formula	space group	case	theory	remark	result	experimental value
ZrSi4C2Ge3	Imm2, #44	-	MACE-MPA-0 (machine-learned potential)	without LO-TO splitting	highest zone-center phonon frequency 543 cm-1	-
Cs2NaZnF6	Fm-3m, #225	-	r2SCAN meta-GGA	-	volume 16.5 Å³/atom	-
Cs2Pd2PtSe4	Fmmm, #69	-0.75% biaxial strain in the (010) plane	r2SCAN meta-GGA	-	lowest optical phonon at the zone centre (negative if imaginary) 45.38 cm⁻¹; mean electronic relative permittivity 6.481; long-wavelength refractive index (mean over directions) 2.546	-
SiSe2	I-42d	-	GGA-PBEsol	doubtful	hole mass (harmonic mean over directions) 0.480 m_e	-
Al3InSe4	Pm-3m	-	HSE06 hybrid DFT	-	bulk modulus 63 GPa	-
PRhF6	R-3, #148	-	PBEsol+DMFT	-	largest lasting moment of a d shell in the paramagnet 1.963 μB; largest instantaneous moment of a d shell 1.975 μB	-
CdAl4As4S	R3m, #160	-	GGA-PBEsol	-	bulk modulus 70 GPa	-
Ta2Si3C5	P3m1, #156	-	GGA-PBEsol	-	volume 11.8 Å³/atom	-
CrFe2Pd2	Fmmm	-	GGA-PBEsol	doubtful: the cell and its end members may not have kept one structure	energy of mixing from Cr3Pd2 and Fe3Pd2 in the I4/mmm structure 51.41 meV/atom	-
VW2N3	R32, #155	-	DFT-LDA	-	volume 9.4 Å³/atom	-
YZrTe	P4/nmm, #129	-	MACE-MPA-0 (machine-learned potential)	-	formation energy -0.84 eV/atom	-
Sr2ZnSbBi	Pmmn, #59	-	r2SCAN meta-GGA	-	density 5.741 g/cm³; mean distance to the nearest neighbour 2.942 Å; lattice constant a 4.677 Å; lattice constant b 8.620 Å; lattice constant c 8.198 Å; mean distance from the Sb site to its first shell of neighbours 2.610 Å	-
Sc2ZnHfO6	R3, #146	-	MACE-MPA-0+D3(BJ) (machine-learned potential)	-	formation energy -3.28 eV/atom	-
Sn7Si	R3m	-	HSE06 hybrid DFT	-	density of states within about 0.2 eV of the Fermi level 0.034 states/eV per atom	-
ScSi2NbO8	I-4m2, #119	-	r2SCAN meta-GGA	-	mean electron effective mass 2.10 m_e	-
LuCoH6	R-3m	+1.5% biaxial strain in the (0001) plane	r2SCAN meta-GGA	-	lowest optical phonon at the zone centre (negative if imaginary) 56.37 cm⁻¹; mean electronic relative permittivity 7.252; long-wavelength refractive index (mean over directions) 2.693; birefringence (extraordinary less ordinary index) 0.134	-
SrCu2	P6/mmm	-	SevenNet-0 (machine-learned potential)	-	elastic constant C44 18.27 GPa; Poisson's ratio (Hill average) 0.356; longitudinal speed of sound in a polycrystal 3.574 km/s; transverse speed of sound in a polycrystal 1.689 km/s; elastic Debye temperature 200.7 K	-
Sr3Al2As4	C2/c, #15	-	HSEsol	-	computed smallest direct gap 1.753 eV	-
hexagonal ZnS	-	+6.75% shear strain between [0001] and [11-20]	DD-r2SCANH	-	computed smallest direct gap 3.763 eV	unstrained ZnS (P63mc): band gap = 3.87 eV
Cs2PdBr4	I4/mmm, #139	on the lattice of Rb2PdBr4	DSH	-	computed band gap 4.72 eV	-
BaLu2O4	Fd-3m, #227	on the lattice of BaY2O4	optB88-vdW	-	computed band gap 2.78 eV	-
Sn3SSe3Te2	P3m1, #156	on the lattice of Pt3SSe3Te2	r2SCAN+D3(BJ)	without LO-TO splitting	highest zone-center phonon frequency 307 cm-1	-
FrPb2F5	I4/mmm, #139	-	MS0	-	volume 20.3 Å³/atom	-
ordered Cd0.6Zn0.4S	I-4m2, #119	-	DFT-LDA	-	volume 21.9 Å³/atom	-
ScZn2SbS5O	P1, #1	-	r2SCAN+rVV10	-	volume 18.5 Å³/atom	-
V4Mo2N3	C2, #5	-	PET-OMat-S (machine-learned potential)	without LO-TO splitting	highest zone-center phonon frequency 642 cm-1	-
Ag2CaO4	I41/a, #88	-	DFT-LDA	-	computed band gap 1.01 eV	-
Pb2TeBr2	R-3m, #166	-	r2SCAN+rVV10+SOC	-	volume 34.7 Å³/atom	-
PbHg5Se2Te4	Cm, #8	at 2 GPa	HSE06 hybrid DFT	-	computed smallest direct gap 0.630 eV	-
CrAg3Se4	P-43m, #215	-	DFT-LDA	doubtful	lowest optical phonon at the zone centre (negative if imaginary) -154.8 cm⁻¹	-
tetragonal Pt2Si	-	-	HISS	-	lowest optical phonon at the zone centre (negative if imaginary) 146.9 cm⁻¹	-
trirutile ZnTa2O6	-	+3% uniaxial strain along [001], other dimensions held	DD-r2SCANH	-	computed band gap 4.95 eV	unstrained ZnTa2O6 (Pbcn): band gap = 4.36 eV